Simulation summary

Formula  Space group  Case  Functional  Volume [Å³/atom]  experiment
CsKAgSbCl6  F-43m  -  DFT-PBE  31  -
ordered Mg0.5Zn0.5O  P-4m2  -  DFT-PBE  12  -
rock-salt ScN  Fm-3m  -  PW91  11  volume = 10.94 Å³/atom (diffraction)
AlB2-type vanadium diboride  -  ε_[1-100] = -1.6%, uniaxial  DFT-PBEsol  8  unstrained VB2 (P6/mmm): volume = 7.82 Å³/atom (diffraction)
ordered Cd0.8Hg0.2Se  I-4m2  -  DFT (LDA)  28  -
AlB3N4  Pmm2  under 1 GPa pressure  PBE+D3(BJ)  10  -
InGaZnO4 (indium gallium zinc oxide)  R3m  (0001) plane strained biaxially by +1%  DFT-PBEsol  12  -
ScAuGe  F-43m  -  DFT-PBE  21  ScAuGe (P63mc): volume = 18.34 Å³/atom (diffraction)
PtGe3Se2Te2  C2/m  -  MACE-MPA-0 (machine-learned potential)  23  -
cubic lead(II) titanate  -  under 16 GPa pressure  DFT-PBE  12  PbTiO3 (P4mm) at ambient pressure: volume = 12.66 Å³/atom (90 K, diffraction)
A15 Ti3Ir  -  -  DFT-r2SCAN  16  volume = 15.71 Å³/atom (diffraction)
ordered In0.75Ga0.25P0.25Sb0.5As0.25  Pmm2  ε_[001] = -1%, uniaxial  PET-OMat-S (machine-learned potential)  30  -
α-trisilicon tetranitride  P31c  (0001) plane strained biaxially by -2.25%  SevenNet-0 (machine-learned potential)  10  unstrained Si3N4 (P31c): volume = 10.49 Å³/atom (diffraction)
Ti3CN2  P-3m1  (11-20) plane strained biaxially by +1%  GFN1-xTB (tight binding)  10  -
CdSbSnI  Pmmn  -  DFT-PBEsol  30  -
WMo3Se4Te4  Imm2  +0.75% biaxial strain in the (010) plane  rVV10  24  -
ScGa2AlO6  R3  -0.75% biaxial strain in the (0001) plane  DFT (LDA)  10  -
ZrMo2N3  P6322  (11-20) plane strained biaxially by -1.2%  PET-OMat-S (machine-learned potential)  11  -
MgAl3B8  Pmmm  +1.2% biaxial strain in the (001) plane  DFT-PBEsol  9  -
MgCu2SnTe4  I-4  -1.5% uniaxial strain along [001]  DFT-PBEsol  29  -
Sr2HfRuO6  P4/mcc  +2.4% biaxial strain in the (001) plane  MACE-MPA-0 (machine-learned potential)  14  -
TiMoCN  P3m1  -  PET-MAD-S 1.6 (machine-learned potential)  10  -
CuScO2 (copper scandium oxide)  R3m  under 1.5 GPa pressure  DFT-PBE  13  CuScO2 (P63/mmc) at ambient pressure: volume = 12.79 Å³/atom (300 K, diffraction)
Sr3Hf3In2C2  P-4m2  -  PET-OMat-S (machine-learned potential)  24  -